DFT results

We ran mBJ on cobalt(II,III) oxide (space group Fd-3m) and found that its net magnetization is 1.12 μB/atom.
We ran PW91 on RuTiSi4 (space group R-3m) and found that its computed electronic band gap is 0.00 eV.
When barium titanate (space group Pm) (+1% biaxial strain in the (001) plane) is calculated with DFT (PBE), the V/N is 13.4 Å3/atom. Experiment gives unstrained BaTiO3 (R3m) a volume of 12.85 Å³/atom (diffraction).
When Ba2TiPbO6 (space group P4/mmm) is calculated with DFT (r2SCAN), the formation energy per atom is -2.63 eV/atom.
When Ti3V2Ge3 (space group P6_3/mcm) (-1.6% uniaxial strain along [0001]) is calculated with SCAN, the computed electronic band gap is 0.00 eV.
We ran SevenNet-l3i5 (machine-learned potential) on ordered Sn0.125Si0.875 (space group Pmm2) and found that its Debye temperature ΘD from the average sound velocity is 428.8 K.
We ran HSE03 on Ba2TiSnO6 (space group P4/mmm) (at 8 GPa) and found that its computed electronic band gap is 4.24 eV.
When TaO2H (space group P4_2/mmc) (at 4.5 GPa) is calculated with HSE06@PBE, the computed minimum direct band gap is 3.069 eV.